{"formula": "Au2P3", "sg": "C2/m", "experimental value": "formation enthalpy = -23.3 kcal/mol (298 K)", "xc": "PBEsol", "E_form [eV/atom]": -0.12}
{"formula": "LuGa3", "sg": "#221", "experimental value": "formation enthalpy = -209 kJ/mol (high-temperature direct synthesis calorimetry)", "xc": "PBE", "E_form [eV/atom]": -0.49}
{"formula": "HfNbN2", "sg": "P-6m2", "xc": "PBEsol", "remark": "doubtful: it includes the strain energy of another functional's geometry", "E_form [eV/atom]": -1.56}
{"formula": "MnFe2O4", "sg": "#227", "experimental value": "formation enthalpy = -1226 kJ/mol (cubic, 298 K)", "xc": "PBEsol", "remark": "doubtful", "E_form [eV/atom]": -1.33}
{"formula": "ScSbSe2Te", "sg": "#160", "case": "2D slab, 1L", "xc": "PBE+D3(BJ)", "E_form [eV/atom]": -0.78}
{"formula": "1T-HfS2", "case": "2D slab, 1L", "xc": "SevenNet-0 (machine-learned potential)", "remark": "doubtful: it includes the strain energy of another functional's geometry", "E_form [eV/atom]": -1.57}
{"formula": "VNbO4", "sg": "#109", "xc": "LAK", "remark": "doubtful: it includes the strain energy of another functional's geometry", "E_form [eV/atom]": -2.82}
{"formula": "Co2AlSi2", "sg": "#164", "xc": "r²SCAN", "remark": "doubtful: it includes the strain energy of another functional's geometry", "E_form [eV/atom]": -0.45}
{"formula": "cubic SrF2", "sg": "#225", "experimental value": "formation enthalpy = -1216.3 kJ/mol (298 K)", "xc": "PBEsol", "remark": "doubtful: it includes the strain energy of another functional's geometry", "E_form [eV/atom]": -3.96}
{"formula": "Ga5P4As", "sg": "Cm", "xc": "MACE-MPA-0+D3(BJ) (machine-learned potential)", "E_form [eV/atom]": -0.40}
{"formula": "ordered Ge1.5Si1.5N4", "sg": "#166", "xc": "rSCAN", "remark": "doubtful: it includes the strain energy of another functional's geometry", "E_form [eV/atom]": -0.56}
{"formula": "rhombohedral GeSb2Te4", "experimental value": "formation enthalpy = -79.14 kJ/mol (layered tetradymite-like, 298 K, silver-saturated, extrapolated from 455-505 K, EMF of galvanic cells)", "xc": "PBEsol", "remark": "doubtful: it includes the strain energy of another functional's geometry", "E_form [eV/atom]": -0.02}
{"formula": "IrPt2NiAl4", "sg": "#25", "xc": "PBEsol", "E_form [eV/atom]": -0.86}
{"formula": "In2Ga2P3As", "sg": "#160", "xc": "PBE+D3", "remark": "doubtful: it includes the strain energy of another functional's geometry", "E_form [eV/atom]": -0.30}
{"formula": "NaCl-type LiI", "experimental value": "formation enthalpy = -1.4 eV/atom (NaCl type, 298 K)", "xc": "LDA", "remark": "doubtful: it includes the strain energy of another functional's geometry", "E_form [eV/atom]": -1.52}
{"formula": "Ga2NAs", "sg": "R3m", "xc": "PBE", "E_form [eV/atom]": -0.05}
{"formula": "ZnCd2F2Br4", "sg": "I4/mmm", "xc": "PBEsol", "E_form [eV/atom]": -1.22}
{"formula": "Pt6LiPd3", "sg": "Pm", "xc": "PET-OMat-S (machine-learned potential)", "E_form [eV/atom]": -0.18}
{"formula": "CsRbAgInCl6", "sg": "F-43m", "xc": "revPBE", "E_form [eV/atom]": -1.49}
{"formula": "Zr2PtNiSn2", "sg": "#160", "xc": "MACE-MPA-0 (machine-learned potential)", "E_form [eV/atom]": -0.84}
{"formula": "WGeSi", "sg": "#63", "xc": "LDA", "E_form [eV/atom]": -0.21}
{"formula": "1T-TiSe2", "sg": "P-3m1", "xc": "optB86b-vdW", "remark": "doubtful: it includes the strain energy of another functional's geometry", "E_form [eV/atom]": -1.15}
{"formula": "TiRuV4W2O20", "sg": "Pm", "xc": "r2SCAN+rVV10", "E_form [eV/atom]": -2.23}
{"formula": "ZrSSe", "sg": "#156", "case": "2D slab, 1L", "xc": "PBE+D3(BJ)", "E_form [eV/atom]": -1.40}
{"formula": "Be3ZnSTe2Se", "sg": "Cm", "xc": "PBE", "E_form [eV/atom]": -0.55}
{"formula": "ordered Si0.5Ge0.5O2", "sg": "#20", "xc": "PBEsol", "remark": "doubtful: it includes the strain energy of another functional's geometry", "E_form [eV/atom]": -2.13}
{"formula": "tetragonal HfO2", "experimental value": "HfO2 (monoclinic, P21/c): formation enthalpy = -1144.7 kJ/mol (298 K)", "xc": "revPBE", "remark": "doubtful: it includes the strain energy of another functional's geometry", "E_form [eV/atom]": -3.23}
{"formula": "Mg2TiGeO6", "sg": "R3", "xc": "PBE", "E_form [eV/atom]": -2.50}
{"formula": "As2S3", "sg": "#2", "experimental value": "As2S3 (amorphous): formation enthalpy = -66.9 kJ/mol (298.15 K)", "xc": "PET-OMAD-S+D3(BJ) (machine-learned potential)", "E_form [eV/atom]": -0.20}
{"formula": "3R-NbS2", "case": "2D slab, 1L", "xc": "optB88-vdW", "E_form [eV/atom]": -1.14}
{"formula": "Hf2Ni8AsP3", "sg": "#38", "xc": "PBEsol", "E_form [eV/atom]": -0.79}
{"formula": "ordered AlS0.5Se0.5", "sg": "#187", "xc": "MACE-MPA-0+D3(BJ) (machine-learned potential)", "E_form [eV/atom]": -0.77}